PBE0 predicts that hexagonal Pd₂Ge (P-62m) has a volume of 15 A^3/atom.
Experimentally, IrSn2 (Fm-3m) has a = 6.34 Å (fluorite, 298 K). PBE0 predicts that IrSn₂ (Fm-3m) has a unit-cell edge length a of 6.341 angstrom.
r²SCANh gives Mn3Ta2O8 (I41/a) (on the r2SCAN+U structure) a calculated direct band gap of 3.46 eV.
BLYP gives hercynite (FeAl₂O₄) a spin moment of iron of 3.18 Bohr magnetons.
When TmPt3 (Pm-3m) is measured, a = 4.042 Å (ordered Cu3Au type). BEEF-vdW predicts that TmPt₃ (Pm-3m) has a unit-cell edge length a of 4.117 angstrom.
Measurements on GaBr3 (P21/c) find a volume of 32.76 Å³/atom (diffraction). revPBE predicts that GaBr₃ (P2₁/c) (remark: it relaxed far from the starting structure) has a volume of 69 A^3/atom.
Measurements on LaCuOTe (P4/nmm) find a = 4.181, c = 9.342 Å (Rietveld refinement of powder diffraction). B3LYP predicts that LaCuOTe (P4/nmm) has a unit-cell edge length a of 4.232 angstrom and a c lattice constant of 9.699 angstrom.
As measured, Rb3Sb2Br9 (P-3m1) has an optical gap of 2.48 eV (at an unstated temperature). HSE06 predicts that Rb₃Sb₂Br₉ (P-3m1) has a calculated bandgap of 2.5 eV.
In experiments on CeO2 (Fm-3m), the electronic permittivity is 5.31 (fluorite). r2SCAN gives fluorite CeO₂ (on the r2SCAN+D4 structure) an ε∞ of 6.91.
Experiment gives Cu (Fm-3m) a volume of 11.50 Å³/atom (diffraction). optB86b-vdW gives Cu a volume of 12 A^3/atom.
revPBE+D3 predicts that SmPd₂Al₃ (P6/mmm) has a longitudinal acoustic velocity (vL) of 5.55 km s⁻¹, a vT of 3.16 km s⁻¹ and a Debye temp. of 405 K.
Experimentally, ZrB2 (P6/mmm) has a formation enthalpy of -322.59 kJ/mol (298 K). optB88-vdW gives AlB2-type ZrB₂ (P6/mmm) a ΔHf of -1.0 eV per atom.
HSE06, corrected for spin-orbit coupling gives W₅B₂₁ (P6₃/m) a ΔHf of -0.2 eV per atom.
As measured, Ru2MnGe (Fm-3m) has an ordered moment of 3.8 μB (for Mn, neutron diffraction). RPBE predicts that Ru2MnGe (Fm-3m) has a spin moment of manganese of 3.11 Bohr magnetons.
r²SCANh gives wolframite-type MgWO4 (P2/c) (remark: the highest of several in any direction) a long-wavelength LO phonon frequency ωLO of 942 cm^-1.
As measured, ReB2 (P63/mmc) has a = 2.901, c = 7.482 Å (hexagonal ReB2 type, powder X-ray diffraction). B3LYP predicts that hexagonal ReB2 (P63/mmc) has a unit-cell edge length a of 2.918 angstrom and a c lattice constant of 7.494 angstrom.